First-principles data

DFT (r2SCAN) gives CaPbZr2O6 [P4/mmm] a calculated smallest direct gap of 3.272 eV. DFT-PBEsol predicts that La3Y3TaNbO14 [P1] (biaxially strained by -1.6% in the (001) plane) has a calculated smallest direct gap of 3.222 eV. WC gives ordered In0.5Sc0.25Al0.25N [Cm] (under uniaxial strain of -1% in the [100] direction) a calculated smallest direct gap of 1.461 eV. optB88-vdW gives Al6PAs3Sb2 [P3m1] (at 2 GPa) a calculated smallest direct gap of 0.491 eV. HSE06@PBE gives BAl2As2Sb [Cm] (remark: doubtful: the step to a band edge, which was taken from another method's bands, may not hold here) a calculated smallest direct gap of 0.799 eV. GW (G0W0 from PBEsol) predicts that half-Heusler ZrCoBi has a calculated smallest direct gap of 1.805 eV. DFT (r2SCAN) predicts that Ti3N2O3 [Cm] (+1% biaxial strain parallel to (010), zero out-of-plane strain) has a calculated smallest direct gap of 2.066 eV. DFT (r2SCAN) predicts that indium gallium aluminum antimonide (InGaAlSb3) [P3m1] (under uniaxial strain of +0.75% in the [1-100] direction) has a calculated smallest direct gap of 0.165 eV. PW91 predicts that hexagonal boron nitride (under uniaxial strain of +0.8% in the [11-20] direction) has a calculated smallest direct gap of 3.523 eV. Experiment gives BN (hexagonal (h-BN), P63/mmc) a smallest direct gap of 6.45 eV (film, doped, 300 K, photocurrent excitation spectroscopy). HSE06@PBE predicts that Li2CdZnF6 [R3] (+0.8% uniaxial strain along [11-20]) has a calculated smallest direct gap of 6.275 eV. PBE0@PBE predicts that gamma-silicon nitride [Fd-3m] has a calculated smallest direct gap of 5.456 eV. When Si3N4 (Fd-3m) is measured, the band gap is 5.05 eV (γ, spinel). WC gives half-Heusler TiCoSb [F-43m] (+2.4% uniaxial strain along [110], other dimensions held) a calculated smallest direct gap of 1.673 eV.